crystal  space group  system  theory  calculated band gap [eV]  measured
PuNTe  P4/nmm  +2% biaxial strain in the (001) plane  HSE12  0.00  -
LiNa$_2$AgO$_2$ (lithium sodium silver oxide)  I4/mmm  -  PBEsol  1.90  -
InAl5As3P3  P3m1  -1.5% uniaxial strain along [11-20]  r2SCAN  0.79  -
ScNbO$_4$ (scandium niobium oxide)  C2/c  -  DD-RSH-CAM  5.80  ScNbO4 (P2/c): optical gap 4.8 eV (from a fit with excitons, not a Tauc plot, at room temperature, by diffuse reflectance, on a powder)
C$_5$H$_5$NTe$_3$  P$\bar{1}$  -  LDA  0.17  -
Y2In4O9  Cm  +2% biaxial strain in the (001) plane  HSE06  2.82  -
PdTe2Br6  P-1  -  LDA  0.79  -
Fe5Sn  P-3m1  -4.5% biaxial strain in the (0001) plane  PBEsol  0.00  -